First-principles data

Sn2GeSi (space group No. 21) by GGA-PBEsol -> heat of formation 0.19 eV/atom
GeSi3C6 (space group No. 8) by RPBE (remark: doubtful: it includes the strain energy of another functional's geometry) -> heat of formation 0.54 eV/atom
Ba2Ti2O5S (space group No. 25) by GGA-PBE -> heat of formation -2.71 eV/atom
LaPIn2O6 (space group No. 164) by WC (remark: doubtful: it includes the strain energy of another functional's geometry) -> heat of formation -1.71 eV/atom
hafnium titanate (space group No. 115) by GGA-PBE -> heat of formation -3.15 eV/atom [lab value: HfTiO4 (orthorhombic alpha-PbO2 type, disordered, Pbcn): formation enthalpy = -2034 kJ/mol, or -3.513 eV/atom (powder, 298 K, oxide-melt solution calorimetry with tabulated oxide enthalpies)]
RhCu (space group P-6m2) by r2SCAN+rVV10 -> heat of formation 0.09 eV/atom
indium gallium aluminum oxide (In2GaAlO6) (space group No. 187) by DFT-LDA -> heat of formation -2.39 eV/atom
CuAlSSe (space group No. 9) by revPBE (remark: doubtful: it includes the strain energy of another functional's geometry) -> heat of formation -0.66 eV/atom
Sn6C5Ge (space group No. 156) by r2SCAN+rVV10 (remark: doubtful: it includes the strain energy of another functional's geometry) -> heat of formation 0.71 eV/atom
hafnium tungsten oxide (HfWO5) (space group No. 31) by WC -> heat of formation -2.73 eV/atom
intermetallic WMo (space group No. 65) by PBE+rVV10L (remark: doubtful: it includes the strain energy of another functional's geometry) -> heat of formation 0.00 eV/atom
intermetallic IrNiCu (space group No. 42) by r2SCAN meta-GGA (remark: doubtful: it includes the strain energy of another functional's geometry) -> heat of formation 0.21 eV/atom
intermetallic Ru2Pt (space group No. 189) by TPSS -> heat of formation 0.06 eV/atom
strontium titanium niobium oxide (Sr2TiNbO6) (space group No. 123) by WC (remark: doubtful: it includes the strain energy of another functional's geometry) -> heat of formation -3.11 eV/atom
lead copper mercury oxide (Pb2CuHgO4) (space group No. 123) by MACE-MPA-0 (machine-learned potential) -> heat of formation -0.85 eV/atom
cadmium(II) telluride by r2SCAN meta-GGA -> heat of formation -0.57 eV/atom [lab value: formation enthalpy = -24.33 kcal/mol (ZnS type, 298 K)]
titanium tantalum germanide (TiTaGe2) (space group No. 65) by PET-OMat-S (machine-learned potential) -> heat of formation -0.27 eV/atom
Ni3PtSeTe3 (space group No. 156) by GGA-PBEsol (remark: doubtful) -> heat of formation -0.22 eV/atom
magnesium cobalt nickel silicide (MgCo4Ni2Si6) (space group No. 65) by GGA-PBE -> heat of formation -0.45 eV/atom
CuGaI3Br (space group No. 8) by DFT-LDA -> heat of formation -0.68 eV/atom
intermetallic NiMo2 (space group No. 139) by r2SCAN meta-GGA -> heat of formation 0.26 eV/atom
Zn6STe5 (space group No. 8) by GGA-PBE -> heat of formation -0.49 eV/atom
CuPt-ordered InGaSb2 by GGA-PBE -> heat of formation -0.12 eV/atom
HfZrSe4 (space group Pc) by GGA-PBE (remark: doubtful: it includes the strain energy of another functional's geometry) -> heat of formation -1.25 eV/atom